SOGGA predicts that the Sn₃TeSe₃(001) surface (P2₁/m) (11.6-Å-thick slab) (remark: doubtful: it includes the strain energy of another functional's geometry) has a specific surface energy of 0.25 J/m².
GGA-PBEsol predicts that a chromium dopant on a manganese site (Cr_{Mn}) in Sc₂MnTiO₆ (R3) (substituted fraction x = 1/4) has a total spin magnetic moment of the cell of 19 μ_B and a largest local spin magnetic moment μ_spin of 4.002 μ_B.
vdW-DF-cx gives a neutral gold antisite on the lanthanum site (Au_{La}) (14-fold site) in La₅Pd₂Au (I4/mcm) (32-atom supercell) a density of states N(E) averaged over approximately E_F ± 0.4 eV of 1.144 states/eV per atom.
HISS gives the SmSF(100) surface (P4/nmm) (3.9-Å-thick slab) (remark: doubtful) an electron affinity of 4.11 eV.
AM05 gives a neutral cadmium antisite on the zinc site (Cd_{Zn}) (site 2 of 2) in ordered Cd₀.₂₅Hg₀.₂₅Zn₀.₅S (Pm) (32-atom simulation cell, with respect to the elemental phases) (remark: doubtful: it includes the strain energy of another functional's geometry) a formation energy of 0.05 eV.
GGA-PBEsol gives a neutral Co vacancy (site 1 of 2) in Fe4Co3 (I4/mmm) (35-atom cell) a density of states N(E) averaged over approximately E_F ± 0.4 eV of 0.749 states/eV per atom, a spin polarisation in the vicinity of the Fermi level of -50.51 %, a total spin magnetic moment of the cell of 77.13 μ_B and a largest local spin magnetic moment μ_spin of 2.788 μ_B.
r²SCAN predicts that CaCu₃Si₄O₁₂ (Im3̄) has a net magnetization of 0.15 μB/atom.
r2SCAN+D3(BJ) predicts that a free-standing 2D crystal of MgSnSi₂O₆ (R3) (1 layer thick) has an E_f of -2.54 eV per atom.
GGA-PBEsol gives AuCu3-type YbSn₃ an atomic volume of 24.8 A^3/atom. Experiment gives YbSn3 (Pm-3m) a volume of 25.68 Å³/atom (diffraction).
HSE06 gives the (110) surface of PbSn2SSe2 (I4/mmm) (8.9 Å film) a computed direct gap E_g,dir of 0.717 eV.
HSE06+D3(BJ) gives a neutral platinum monovacancy (V_{Pt}) in TiPtS₃Se (Cm) (36-atom simulation cell, with respect to the elemental phases) (remark: doubtful: it includes the strain energy of another functional's geometry) a formation energy of 3.42 eV.
GGA-PBEsol predicts that IrPt₃ (Pm3̄m) has a density of states N(E) averaged over approximately E_F ± 0.2 eV of 1.484 states/eV per atom and a ⟨v_F⟩ of 3.795 10⁵ m/s.
GGA-PBEsol gives Mn₅Fe₂Ni₃ (P4/mmm) a length of lattice vector a of 2.849 Å, a unit cell dimension c of 13.95 Å, a D_calc of 8.247 g cm⁻³, a mean nearest-neighbour distance of 2.442 Å and a separation of the closest pair of atoms of 2.425 Å.
r²SCAN predicts that the Sr₃Zn₃Ga(010) surface (P1̄) (11.1-Å-thick slab) has a work function Φ of 2.35 eV.
AM05 predicts that an arsenic dopant on a nitrogen site (As_{N}) in TaMoN (P4/nmm) (12.5% As-doped) has a density of states N(E) averaged over approximately E_F ± 0.4 eV of 0.264 states/eV per atom.
GGA-PBEsol predicts that a neutral germanium monovacancy (V_{Ge}) (3-fold site) in a sheet of Ge₂O₃ (30-atom supercell) (remark: doubtful) has an ionization energy of 6.15 eV.